Compound & Symmetry & System & Functional & V/N [Å^3/atom] & measured \\
\hline
TiVFe$_2$ & P4/mmm & (001) plane strained biaxially by +1% & MACE-MPA-0 (machine-learned potential) & 12.5 & - \\
tellurium & Pm$\bar{3}$m & - & r²SCAN & 32.2 & Te (P3221): volume = 33.77 Å³/atom (diffraction) \\
MoSSe & P-3m1 & - & LDA & 18.1 & - \\
CuInCl$_4$ & Cmmm & P = 6 GPa & PBEsol & 20.0 & - \\
TlGaSeTe & P3m1 & - & PET-OMat-S+D3(BJ) (machine-learned potential) & 30.1 & - \\
Ta$_5$WN$_6$ & Cm & - & PBEsol & 11.1 & - \\
KY$_2$AgO$_4$ & C2/m & (010) plane strained biaxially by -1.6% & PET-MAD-S 1.6 (machine-learned potential) & 14.8 & - \\
ordered Na$_{0.5}$Li$_{0.5}$S & P3m1 & - & PBEsol & 19.0 & - \\
WPt3Si4 & Pm & - & PBE & 15.3 & - \\
ordered Rb$_{0.5}$Li$_{0.5}$TaO$_3$ & Fm$\bar{3}$m & P = 5 GPa & PBEsol & 12.3 & - \\
TaNbP2 & Pc & - & PBEsol & 15.5 & - \\
Fe$_5$Co$_4$Pd & P4/m & - & EAM (force field) & 11.7 & - \\
ordered Y$_3$Sc$_{0.5}$In$_{0.5}$N$_4$ & R$\bar{3}$m & - & LAK & 14.4 & - \\
Ag$_2$CoSn & F$\bar{4}$3m & - & PBEsol & 16.0 & - \\
ordered ZnSe$_{0.25}$S$_{0.75}$ & P$\bar{4}$3m & - & Stillinger-Weber (force field) & 20.8 & - \\
ordered In$_{0.2}$Al$_{0.8}$Sb & R3m & - & PBEsol & 30.3 & - \\